Calculated properties

When YCd (R-3m) is calculated with PBEsol, the compression modulus is 64 GPa.

When NiCu4 (I4/m, tetragonal) (under biaxial strain of +2.4% in the (001) plane) is calculated with LDA (remark: without LO-TO splitting), the maximum zone-center phonon frequency (no LO-TO splitting) is 247 cm^-1.

When cinnabar (HgS) (P3221) is calculated with r2SCAN+D3(BJ), the lowest zone-centre optic mode frequency (negative when imaginary) is 35.79 cm^-1, the average lattice thermal conductivity at 300 K is 1.112 W/(m·K), the phonon thermal conductivity perpendicular to the c-axis at 300 K is 0.952 W/(m·K), the lattice thermal conductivity parallel to c (300 K) is 1.433 W/(m·K) and the average lattice thermal conductivity of the isotopically pure crystal at 300 K is 1.117 W/(m·K).

We ran r2SCAN on NbRh (P2/m, monoclinic) (at p = 6 GPa) and found that its atomic volume is 15.3 Å3/atom. In experiments on NbRh (P4/mmm) at ambient pressure, the volume is 15.38 Å³/atom (diffraction).

We ran r2SCAN on MgZn2Hg3Se4Te2 (Cm, monoclinic) and found that its crystal density is 6.456 g/cm3, its ⟨dNN⟩ is 2.564 Å, its lattice parameter along the a axis is 7.486 Å, its unit-cell edge length b is 12.90 Å, its lattice constant c is 7.072 Å and its conventional unit cell angle β is 90.13 deg.

We ran MACE-MPA-0 (machine-learned potential) on YCd5 (F-43m, cubic) and found that its single-crystal elastic constant C11 is 42.35 GPa, its single-crystal elastic constant C12 is 43.71 GPa and its single-crystal elastic constant C44 is 5.45 GPa.

When Ni4ZnAl3 (P4/mmm, tetragonal) is calculated with PBEsol, the lowest zone-centre optic mode frequency (negative when imaginary) is 114.0 cm^-1, the phonon-limited in-plane resistivity ρab at 300 K is 6.553 uOhm cm, the c-axis electron-phonon resistivity at 300 K is 7.543 uOhm cm, the electron-phonon coupling strength λ is 0.258 and the mean free path of electrons at 300 K is 15.23 nm.

When thorianite (thorium(IV) oxide) (at p = 6 GPa) is calculated with r2SCAN, the lattice parameter along the a axis is 5.550 Å, the crystal density is 10.26 g/cm3, the ⟨dNN⟩ is 2.403 Å, the min. Th–1NN distance is 2.403 Å, the longest center-to-vertex distance in the Th coordination polyhedron is 2.403 Å and the volume change is -2.773 %. Experimentally, ThO2 (fluorite, Fm-3m) at ambient pressure has a density of 10 g/cm³ (theoretical density). Experimentally, ThO2 (thorianite, fluorite type, Fm-3m) at ambient pressure has a = 5.595 Å.